DFT results

CsCl-type caesium auride in Pm-3m by MS2 → volume 38.5 Å³/atom; vs experiment: volume = 38.71 Å³/atom (diffraction)
C15 HfCo2 by PET-OMATPES (a learned potential that was trained on r2SCAN), at its own relaxed structure and not DFT's → volume 13.6 Å³/atom; vs experiment: volume = 13.68 Å³/atom (diffraction)